Compound  Symmetry  Case  Functional  Remark  Result  experiment
Ge3Nb2Si3Zr  C2, monoclinic  -  rev-vdW-DF2  -  density of states within about 0.2 eV of the Fermi energy 0.243 states/eV per atom  -
Au2PdSn4  R-3m, rhombohedral  -  DFT-PBEsol  -  density of states within about 0.2 eV of the Fermi energy 0.427 states/eV per atom; Hill shear modulus 19.02 GPa; E_VRH 53.25 GPa; c11 113.1 GPa; c12 78.97 GPa; c13 71.94 GPa  -
rhombohedral LaNiO3  -  -1.2% axial strain in the [1-100] direction  r²SCAN+SOC  doubtful: the differences between the cells may be largely numerical noise or rounding  density of states within about 0.2 eV of the Fermi energy 0.297 states/eV per atom  -
ZrAg3S4  P-43m  -  MS2  -  density of states within about 0.2 eV of the Fermi energy 0.858 states/eV per atom  -
Pt3S3TeSe2  Cm  +1.6% biaxial strain in the (001) plane  DFT (LDA)  -  density of states within about 0.2 eV of the Fermi energy 0.162 states/eV per atom  -
CuHfTi  P4/nmm, tetragonal  +1.5% biaxial (110) strain at constant perpendicular cell length  DFT-r2SCAN  -  density of states within about 0.2 eV of the Fermi energy 0.496 states/eV per atom; avg. in-plane stress (+ = tension) 4.082 GPa  -
Ag5Cu4  I4/mmm, tetragonal  -  DFT-r2SCAN  -  density of states within about 0.2 eV of the Fermi energy 0.265 states/eV per atom  -
Cu4HfZn  F-43m, cubic  -  DFT-HSE06  -  density of states within about 0.2 eV of the Fermi energy 0.105 states/eV per atom  -
Ag3Pt  Pm-3m, cubic  -  WC  -  density of states within about 0.2 eV of the Fermi energy 0.343 states/eV per atom; average Fermi velocity 8.400 10⁵ m/s  -
InSe2Y  Cccm, orthorhombic  -  DFT-PBEsol  -  density of states within about 0.2 eV of the Fermi energy 0.366 states/eV per atom  -
Pt2Se3Te3Ti  P3m1, trigonal  in the HfPt2Se3Te3 lattice  r²SCAN+rVV10  -  density of states within about 0.2 eV of the Fermi energy 0.261 states/eV per atom  -
TaWMo4CuIr  Pmm2  -  DFT-r2SCAN  doubtful: the average over energy may be far from the value at the Fermi level itself, and can even change the other way  density of states within about 0.2 eV of the Fermi energy 1.084 states/eV per atom  -
Nb3Ru4In  R-3m  -  DFT-HSE06  -  density of states within about 0.2 eV of the Fermi energy 0.664 states/eV per atom; Hill shear modulus 69.69 GPa; E_VRH 190.9 GPa; c11 367.0 GPa; c12 194.3 GPa; c13 173.5 GPa  -
MnCoSi  P-62m  -  OFR2  -  density of states within about 0.2 eV of the Fermi energy 0.593 states/eV per atom; spin polarization around the Fermi energy -13.27 %; maximum site-projected spin moment 3.005 μB  MnCoSi (Pnma): ordered moment = 2.2 μB (powder, for Mn, neutron diffraction)
PtRu9  P-6m2, hexagonal  -  DFT-PBEsol  -  density of states within about 0.2 eV of the Fermi energy 0.857 states/eV per atom  -
TlGaSTe  P3m1  +2% biaxial strain in the (0001) plane  r²SCAN+D4  -  density of states within about 0.2 eV of the Fermi energy 0.069 states/eV per atom  -
Ru2Y3Zn4  C2/m, monoclinic  +2% (001) biaxial strain  HSEsol  -  density of states within about 0.2 eV of the Fermi energy 0.437 states/eV per atom; E(ε) − E(0) 5.312 meV/atom; avg. in-plane stress (+ = tension) 2.244 GPa  -
CrMoN2  P-3m1, trigonal  -  DFT (LDA)  -  density of states within about 0.2 eV of the Fermi energy 0.675 states/eV per atom; average Fermi velocity 4.362 10⁵ m/s  -
HfTiGe  P-62m  -  DFT (LDA)  -  density of states within about 0.2 eV of the Fermi energy 0.544 states/eV per atom  -
CHf2N3Zr2  P3m1, trigonal  pressurized to 4.5 GPa  DFT-r2SCAN  -  density of states within about 0.2 eV of the Fermi energy 0.243 states/eV per atom  -
Fe2CoSn  F-43m  -  MS1  -  density of states within about 0.2 eV of the Fermi energy 0.832 states/eV per atom; average Fermi velocity 2.837 10⁵ m/s; spin polarization around the Fermi energy -38.29 %; maximum site-projected spin moment 2.752 μB  -
Ca3Pt4Y  I4/mmm, tetragonal  -1.5% axial strain in the [001] direction  r²SCAN+D3(BJ)  -  density of states within about 0.2 eV of the Fermi energy 0.296 states/eV per atom; E(ε) − E(0) 1.178 meV/atom; applied uniaxial stress (σ > 0 for tension) -1.229 GPa  -
HfN4Ti2V  R3m, rhombohedral  -  DFT-r2SCAN  -  density of states within about 0.2 eV of the Fermi energy 0.466 states/eV per atom  -
Al5Ni4Pt  P4/m, tetragonal  -2% (001) biaxial strain  DFT-r2SCAN  -  density of states within about 0.2 eV of the Fermi energy 0.393 states/eV per atom; E(ε) − E(0) 4.211 meV/atom; avg. in-plane stress (+ = tension) -2.326 GPa  -